Computed values

Q: What does PBE give for ordered Na₀.₅Li₀.₅BiO₃ (space group R3)?
A: The bulk elastic modulus is 86 GPa.

Q: What does PBE give for SnGe₂N₄ (space group Imma) ((001) plane strained biaxially by -1%)?
A: The theoretical band gap is 0.96 eV.

Q: What does PBEsol give for LaRu₃GeSi (space group P6/mmm)?
A: The DOS near E_F (about ±0.4 eV) is 0.860 states/eV per atom and the energy difference ΔE with respect to the P6̄c2 ordered configuration is -4.919 meV atom⁻¹.

Q: What does PBEsol give for ordered Ga₀.₅Al₀.₅Sb (space group Pmc2₁)?
A: The heat of formation is -0.10 eV atom⁻¹.

Task: estimate the SevenNet-0 (machine-learned potential) result for Au₂GePSb (space group Amm2) (remark: doubtful: it relaxed to a cell whose proportions differ from the given one's by over 8%).
Answer: average volume per atom 24.0 Å³ per atom

Task: estimate the PBE result for Cu₂Te (space group Fm3̄m) (9 GPa).
Answer: average volume per atom 17.8 Å³ per atom

Q: What does PBE give for wurtzite ZnS (space group P6₃mc) ((0001) plane strained biaxially by +1.2%)?
A: The min. optical phonon freq. at Γ (imag. as negative) is 67.76 cm^-1 and the direction-averaged optical dielectric constant is 5.856.
In the lab, unstrained ZnS (F-43m) shows an electronic permittivity of 5.13.

Q: What does vdW-DF-cx give for Ti₅W₃C₄ (space group R3m)?
A: The theoretical band gap is 0.00 eV.